{"compound": "TiVWNbO₈", "space_group": "#47", "method": "PBE+U", "D(E) averaged from about 0.4 eV below to about 0.4 eV above E_F [states/eV per atom]": 0.357, "spin polarization around the Fermi energy [%]": 49.55, "largest atomic spin magnetic moment [μ_B]": 1.729}
{"compound": "HfZrO4", "space_group": "P-4m2", "system": "neutral Hf vacancy, 24-atom cell", "method": "DFT (PBEsol)", "total spin magnetic moment of the cell [μ_B]": 4}
{"compound": "ordered Ge₁.₅Si₁.₅N₄", "space_group": "#146", "system": "neutral silicon interstitial, 28-atom cell, from the pure elements", "method": "DFT (PBEsol)", "remark": "doubtful: it includes the strain energy of another functional's geometry", "defect formation energy [eV]": 7.23}
{"compound": "ordered In₀.₂₅Al₀.₇₅N", "space_group": "#156", "method": "DFT (PBE)", "a-axis lattice constant [Å]": 3.228, "lattice parameter c [Å]": 10.55}
{"compound": "HgZnSeTe", "space_group": "#156", "system": "(11-20) surface, 6.5 Å film", "method": "PBEsol+D3(BJ)", "VBM depth below vacuum [eV]": 5.55}
{"compound": "LiLaIn₃Ga₃", "space_group": "#115", "method": "revPBE+D3(BJ)", "D(E) averaged from about 0.4 eV below to about 0.4 eV above E_F [states/eV per atom]": 0.439}
{"compound": "WSiC2", "space_group": "R3m", "system": "(11-20) surface, 4.6 Å film", "method": "DFT (PBEsol)", "D(E) averaged from about 0.2 eV below to about 0.2 eV above E_F [states/eV per atom]": 0.441}
{"compound": "ordered ZnSe₀.₈Te₀.₂", "space_group": "#119", "method": "DFT (PBE)", "V/N [Å³ per atom]": 24.6}
{"compound": "TaAlB₄", "space_group": "#47", "system": "substitutional lead on the aluminum site, 1 in 4", "method": "MACE-MPA-0 (machine-learned potential)", "substitutional energy [eV]": 4.13}
{"compound": "ordered Mg₀.₅Hg₀.₅O", "space_group": "#156", "method": "DFT (PBE)", "remark": "doubtful: it includes the strain energy of another functional's geometry", "ΔE_f [eV/atom]": -1.47}
{"compound": "mitrofanovite Pt₃Te₄", "space_group": "#166", "system": "(10-11) surface, 10.3 Å film", "method": "PET-OMAD-S (machine-learned potential)", "surface formation energy [J m-2]": 0.90}
{"compound": "GeBiSbTe₄", "system": "substitutional hafnium on the antimony site in a sheet, 1 in 4", "method": "DFT (PBEsol)", "remark": "doubtful", "total spin magnetic moment of the cell [μ_B]": 0.298, "largest atomic spin magnetic moment [μ_B]": 0.045}
{"compound": "IrNi₂Cu", "space_group": "#47", "system": "(110) surface, 6.3 Å film", "method": "DFT (PBEsol)", "D(E) averaged from about 0.2 eV below to about 0.2 eV above E_F [states/eV per atom]": 1.643}
{"compound": "VF₄", "space_group": "#14", "system": "nanosheet, 2 layers", "method": "r2SCAN+D3(BJ)", "average nearest-neighbor distance [Å]": 1.811, "vertical height h between the lowest and highest atoms [Å]": 7.910, "mean interlayer spacing ⟨d⟩ [Å]": 4.682}
{"compound": "ordered InP₀.₅As₀.₅", "space_group": "#166", "system": "(11-20) surface, 7.8 Å film", "method": "MS2", "remark": "doubtful: it includes the strain energy of another functional's geometry", "surface formation energy [J m-2]": 0.63}
{"compound": "Sc₃V₃Tl₂C₂", "space_group": "#115", "method": "MACE-MPA-0 (machine-learned potential)", "ΔE_f [eV/atom]": -0.27}
{"compound": "Cs₂PtI₆", "space_group": "#225", "system": "(111) surface, 13.0 Å film", "experiment": "bulk Cs2PtI6 (Fm-3m): band gap 1.3 eV (powder, experimental gap)", "method": "r2SCAN meta-GGA", "calculated lowest direct band-gap energy E_dir [eV]": 1.011}
{"compound": "3R-TaS₂", "space_group": "#160", "system": "nanosheet, 2 layers", "experiment": "TaS2 (P63/mmc): work function 5.6 eV", "method": "DFT (PBE)", "E_vac − E_F [eV]": 5.97}
{"compound": "MgFeF₄", "space_group": "#65", "method": "DFT (PBEsol)", "ΔE_f [eV/atom]": -2.67}
{"compound": "Ge₂Bi₃SbTe₈", "space_group": "#6", "method": "rev-vdW-DF2", "V/N [Å³ per atom]": 32.1}
{"compound": "Ti₄In₂CN", "space_group": "#164", "system": "neutral indium vacancy, 32-atom cell, from the pure elements", "method": "PET-OMat-S (machine-learned potential)", "defect formation energy [eV]": 1.89}
{"compound": "B2NP", "space_group": "R3m", "system": "(11-20) surface, 8.7 Å film", "method": "DFT (PBE)", "conduction band minimum below the vacuum level [eV]": 4.58}
{"compound": "PtNiGeSi", "space_group": "#25", "system": "(110) surface, 4.7 Å film", "method": "PET-OMat-S (machine-learned potential)", "surface formation energy [J m-2]": 0.53}
{"compound": "AlTaCSi", "space_group": "R3m", "system": "(11-20) surface, 9.2 Å film", "method": "revPBE", "E_vac − E_F [eV]": 3.98}